Calculations on CuF₆Sn (P-1, #2) (under uniaxial strain of -4.5% in the [010] direction) with CHGNet 0.3.0 (machine-learned potential) yield a V/N of 13.7 Å^3/atom. As measured, unstrained CuF6Sn (P-1) has a volume of 13.44 Å³/atom (diffraction).